DFT results

When Tl2Pd3S4 (Fmmm) is calculated with HSE, the calculated minimum direct band gap is 1.56 eV.
When strontium copper silicide (SrCu₂Si) (P6₃/mmc) is calculated with r²SCAN, the ρ_calc is 5.16 g cm⁻³, the E_coh per atom is 3.88 eV per atom and the total density of states (TDOS) at EF is 0.34 per eV per atom.
When Rb3Li2Zn2Te7 (C2/m) is calculated with r²SCAN+rVV10, the calculated bandgap energy is 0.00 eV.
When TiOF (P4/mmm) is calculated with isotropic Eliashberg theory in PBEsol, the superconducting transition temperature from isotropic Eliashberg theory is 1.9 K.
We ran r²SCAN on aluminum tantalum oxide (AlTaO₄) (P2₁/c) and found that its volume is 10.3 Å^3/atom. Experimentally, AlTaO4 (C2/m) has a volume of 11.73 Å³/atom (diffraction).
When thallium mercury sulfide (Tl₂HgS₂) (Pbam) is calculated with r²SCAN+rVV10, averaged at 300 K, the ⟨mh*⟩ is 1.29 m_0.
When Cs₂AuSn₂ intermetallic (Cmcm) is calculated with r²SCAN, the calculated bandgap energy is 0.00 eV.
We ran isotropic Eliashberg theory in PBEsol on platinum telluride (PtTe₂) (P3̄m1) and found that its superconducting transition temperature from isotropic Eliashberg theory is 0.0 K.
When SbTeCl (P3m1) is calculated with derived from G₀W₀@r²SCAN (with r²SCAN's spin-orbit coupling added), the calculated absolute difference between the G0W0+SOC band gap and 1.7 eV is 0.23 eV.
We ran r²SCAN on niobium sulfide (Nb₉S) (Amm2) and found that its ρ_calc is 8.18 g cm⁻³, its energy relative to competing phases is 27 meV atom⁻¹, its E_coh per atom is 6.30 eV per atom and its total density of states (TDOS) at EF is 1.11 per eV per atom.
When Sb₂PoTe₂ (R3̄m) is calculated with r²SCAN with spin-orbit coupling, the signed inversion gap at the r2SCAN level (positive if normal, negative if inverted) is -0.35 eV.
We ran r²SCAN on magnesium manganese sulfide (MgMn₃S₄) (Pm3̄m) and found that its average electron effective mass is 1.68 m_0.